First-principles data

DFT-PBE gives Ni2SmSb2 (space group P4/nmm) a formation enthalpy of -0.61 eV/atom.

DFT-PBEsol predicts that Sn4Ir (space group Ccce) (-0.75% isotropic strain within the (001) plane) (remark: doubtful) has a N(E) within ~0.2 eV of EF of 0.449 states/eV per atom and a strain energy per atom of 1.076 meV/atom.

DFT (LDA) gives a sheet of Zr2HfSnTe8 (-0.8% biaxial strain in its plane) a WF of 5.36 eV.

WC gives AgYCs2F6 (space group Fm-3m) (+3% isotropic strain within the (110) plane) a strain energy per atom of 5.752 meV/atom and an avg. in-plane stress (+ = tension) of 1.492 GPa.

MACE-MPA-0 (machine-learned potential) predicts that Cu2YLaSb4 (space group P4mm) (uniaxial [100] strain of -1.2%) has a mean atomic volume of 24.1 Å3/atom.

MACE-MPA-0 (machine-learned potential) predicts that Os4RbCsO12 (space group I-4m2) (remark: doubtful) has a mean atomic volume of 15.0 Å3/atom.

DFT-PBEsol predicts that HfSi5N8 (space group R-3m) (remark: without LO-TO splitting) has a highest optical phonon frequency at Γ of 937 cm⁻¹.

DFT-PBE gives Al3Ga2In3N8 (space group P3m1) (uniaxial [11-20] strain of -2.4%) a cell length a of 3.311 Å, a c-axis lattice parameter of 21.80 Å, a ρ of 5.520 g/cm^3, a mean NN distance of 1.970 Å, a shortest bond length from Al to its first coordination sphere of 1.877 Å and a first-shell Al bond distance (max.) of 1.994 Å.

DFT-PBE predicts that Ru3O4 (space group Fd-3m) (remark: doubtful) has a N(E) within ~0.4 eV of EF of 1.013 states/eV per atom, a spin polarization around the Fermi energy of -22.64 % and a maximum spin magnetic moment on a single atom of 0.618 μB.

HSE06@PBE predicts that TaPb2LaO6 (space group R-3) (strained +3.6% in shear between [11-20] and [0001]) has a calculated minimum direct energy gap of 3.891 eV.

PET-OMat-S (machine-learned potential) predicts that AlBAsSb (space group R3m) (at 1 GPa) has a mean atomic volume of 19.7 Å3/atom.

optB88-vdW gives ReSSe (space group R3m) a formation enthalpy of -0.27 eV/atom.

DFT-PBEsol predicts that VNb3O8 (space group Cmmm) (uniaxial strain ∥ [010]: -3%, transverse dimensions constant) (remark: not the ground state) has a N(E) within ~0.4 eV of EF of 0.482 states/eV per atom, a spin polarization around the Fermi energy of 24.08 %, a strain energy per atom of 16.16 meV/atom and a stress along the uniaxial loading direction (positive for tension) of -15.93 GPa.

BLYP predicts that AgAlC2O6 (space group R-3) has an electron band mass of 1.12 m₀.

DFT-PBE gives TaLuO4 (space group P-4m2) a formation enthalpy of -3.12 eV/atom.

DFT-PBEsol gives Ti2SrBaO6 (space group Fm-3m) a lowest Γ-point phonon frequency excluding acoustic modes (imaginary reported as negative) of -133.3 cm⁻¹, a direction-averaged optical dielectric constant of 6.580, a long-wavelength index of refraction (isotropic average) of 2.565 and a linear birefringence (e-ray index minus o-ray index) of 0.000. In the lab, Ba0.5Sr0.5TiO3 (alloy, Pm-3m) shows an electronic permittivity of 5.43 (298 K, square of refractive index, film deposited at 25% OMR, refractive index squared). In the lab, Ba0.5Sr0.5TiO3 (alloy, cubic perovskite, Pm-3m) shows a refractive index of 2.19 (at 850 nm, 298 K, average over 800-900 nm, polycrystalline PLD film on quartz, transmittance).

B3LYP gives w-BN (space group P63mc) a calculated minimum direct energy gap of 10.46 eV. As measured, BN (hexagonal (layered), P63/mmc) has a smallest direct gap of 6.42 eV (film, 300 K, photocurrent excitation spectroscopy).

DFT-PBE gives NaPF6 (space group Fm-3m) a mean atomic volume of 15.3 Å3/atom. In the lab, it shows a volume of 13.79 Å³/atom (diffraction).

WC predicts that Nb2Ni2GeSi3 (space group Pm) (remark: doubtful: it includes the strain energy of another functional's geometry) has a formation enthalpy of -0.38 eV/atom.

GFN1-xTB (tight binding) gives CuPt-ordered In2PAs (space group R3m) a C44 of 16.86 GPa, a Poisson's ratio (Voigt–Reuss–Hill average) of 0.354, a calculated Vickers hardness (empirical relation) of 2.934 GPa, an isotropic aggregate VP of 4.102 km s⁻¹, a polycrystalline transverse sound velocity of 1.949 km s⁻¹ and a Debye temperature from elastic constants of 217.0 K.

GW (G0W0@LDA) gives Mo2S3Se (space group P3m1) (-3% uniaxial strain along [1-100]) (remark: doubtful) a calculated band gap of 1.23 eV. In the lab, Mo2S3Se (alloy, P63/mmc) shows an optical gap of 1.79 eV (1 layer, photoluminescence).

DFT (LDA) predicts that Ni6Fe5Mn (space group P4/mmm) (-3% isotropic strain within the (001) plane) has a magnetization M of 1.19 μB per atom.

DFT (LDA) gives CuAu-I-type Ga2SbAs a mean atomic volume of 25.3 Å3/atom.

DFT-PBE predicts that 6H-SiC (initial space group P63mc, form 1) has a formation enthalpy of -0.27 eV/atom. Measurements on it find a formation enthalpy of -65.2 kJ/mol, or -0.338 eV/atom (6H, 298 K).